With r2SCAN, we obtain for MnFe in Cmmm (remark: doubtful: it relaxed to a cell whose proportions differ from the given one's by over 8%) a bulk modulus of 104 GPa.
With PBEsol, we obtain for Rb2K2ZnBi2 in R-3m a volume of 45.3 Å³ per atom.
Calculations on SrLa2Se2F4 in I4/mmm (on the lattice of SrLa2S2F4) with r2SCAN yield a computed band gap of 1.77 eV.
With HSE06, we obtain for B1 ZnPo a computed band gap of 0.00 eV.
Calculations on tetragonal Ge2 Ir1 Ni2 Ti1 in P4mm with HSE12s yield a lowest optical phonon at the zone centre (negative if imaginary) of 20.97 cm⁻¹.
Calculations on Ga3Al2N4P in Cm with SevenNet-0 (machine-learned potential) yield a formation energy of -0.65 eV per atom.
Calculations on cubic Ni3 Sb1 in Pm3̄m with r2SCAN yield an elastic constant C44 of 74.40 GPa, a Poisson's ratio (Hill average) of 0.335, a longitudinal speed of sound in a polycrystal of 5.327 km/s, a transverse speed of sound in a polycrystal of 2.655 km/s and an elastic Debye temperature of 381.1 K.
With PBEsol, we obtain for LiReO4 in I41cd a static dielectric constant of 4.9.
Calculations on tetragonal N1 Ni1 Zn1 in P4/mmm with MACE-MPA-0 (machine-learned potential) (remark: without LO-TO splitting) yield a highest zone-center phonon of 785 cm⁻¹.
Calculations on orthorhombic Hf1 Mo5 in Cmmm (constrained to the TiMo₅ lattice) with r2SCAN yield a bulk modulus of 282 GPa.
Experimentally, IrO2 (P42/mnm) has a volume of 10.68 Å³/atom (diffraction). Calculations on IrO2 in R-3m with rev-vdW-DF2 yield a volume of 12.0 Å³ per atom.
Calculations on orthorhombic P1 Ru1 Sb1 in Pmn2₁ with PBEsol0 yield a computed band gap of 1.44 eV.
Calculations on monoclinic Co2 N1 Zr8 in C2/m (+1.2% uniaxial strain parallel to [010]) with r2SCAN yield a longest distance from Zr to its first shell of neighbours of 2.608 Å and a mean transverse strain of -0.360 %.
With HSE06, we obtain for tetragonal Au1 Co2 Cu1 Pt4 in P4mm (ε_biax = +3% in the (110) plane) a density of states within about 0.2 eV of the Fermi level of 0.376 states/eV per atom, a spin polarisation near the Fermi level of -29.98 % and a largest spin moment on one atom of 2.441 μB.
Calculations on CoPSe in P213 (on the lattice of CoPS) with HSE06 yield a computed smallest direct gap of 2.100 eV.
With rev-vdW-DF2, we obtain for rhombohedral Ge1 S3 Se3 Sn2 in R3 a computed band gap of 0.46 eV.
Calculations on trigonal C6 Si4 Ta1 W1 in P3m1 with SevenNet-0 (machine-learned potential) yield an elastic constant C44 of 65.27 GPa, a Poisson's ratio (Hill average) of 0.329, a longitudinal speed of sound in a polycrystal of 6.893 km/s, a transverse speed of sound in a polycrystal of 3.480 km/s and an elastic Debye temperature of 515.9 K.
With MACE-MPA-0 (machine-learned potential), we obtain for V7Ni in I4/mmm a volume of 13.0 Å³ per atom.
With r2SCAN, we obtain for VRh3 in Pm-3m (+1.6% biaxial strain in the (001) plane) a density of 10.88 g/cm³, a mean distance to the nearest neighbour of 2.675 Å, a shortest distance from V to its first shell of neighbours of 2.675 Å, a longest distance from V to its first shell of neighbours of 2.715 Å and a strain normal to the (001) plane of -1.418 %.
With HSE06+D3, we obtain for trigonal Hf2 S6 Se4 Sn3 in P3m1 a computed band gap of 1.39 eV.
Calculations on monoclinic C₆H₈Cl₂N₂Ni in P2/c with LAK yield an electron effective mass of 2.16 electron masses.
With LDA, we obtain for ZnAl4As4S in R3m (-3.6% biaxial strain in the (0001) plane) a hole mass (harmonic mean over directions) of 0.298 m_e.
With PBEsol, we obtain for tetragonal Mo5 Ni4 in I4/mmm a lattice constant a of 8.135 Å, a lattice constant c of 3.564 Å, a density of 10.06 g/cm³ and a mean distance to the nearest neighbour of 2.569 Å.
With SevenNet-l3i5 (machine-learned potential), we obtain for tetragonal Ga2 Gd1 Sb1 in P4/mmm a shear modulus (Hill average) of 15.73 GPa, a Young's modulus (Hill average) of 43.26 GPa, an elastic constant C11 of 78.90 GPa, an elastic constant C12 of 54.30 GPa, an elastic constant C13 of 47.19 GPa and an elastic constant C33 of 67.49 GPa.
With PBEsol, we obtain for monoclinic Co1 Rh2 in C2/m (+1.5% uniaxial strain parallel to [010]) a lattice constant a of 9.538 Å, a lattice constant b of 2.691 Å, a lattice constant c of 6.162 Å, a density of 11.48 g/cm³, a mean distance to the nearest neighbour of 2.552 Å and a shortest distance from Rh to its first shell of neighbours of 2.541 Å.
With evGW0@r2SCAN, we obtain for monoclinic Cd1 Mg2 Te4 Zn1 in Cm (-1% uniaxial strain parallel to [001]) a computed smallest direct gap of 2.769 eV.
Calculations on Ge3SnSe2Te2 in P4mm (+1.6% uniaxial strain along [110], other dimensions held) with PBEsol yield an energy relative to the unstrained cell of 2.891 meV/atom and a uniaxial stress, positive in tension of 2.314 GPa.
With r2SCAN+D3(BJ), we obtain for monoclinic Hf1 Pt4 Te10 in C2/m (at 3 GPa) a density of states within about 0.4 eV of the Fermi level of 0.338 states/eV per atom.
Calculations on PbCdF4 in P4/mmm with LDA+U yield a hole mass (harmonic mean over directions) of 2.225 m_e.
With r2SCAN, we obtain for tetragonal Co1 Pt5 Zn4 in P4/mmm a density of states within about 0.2 eV of the Fermi level of 0.322 states/eV per atom, a spin polarisation near the Fermi level of -29.06 % and a largest spin moment on one atom of 2.241 μB.
With PBEsol, we obtain for tetragonal Ga2 Ir3 Ti1 in P4/mmm (at 5 GPa) a volume of 13.8 Å³ per atom.
Calculations on monoclinic Hg1 Pb2 S4 Sn1 in P2/m with MACE-MPA-0 (machine-learned potential) yield a formation energy of -0.35 eV per atom.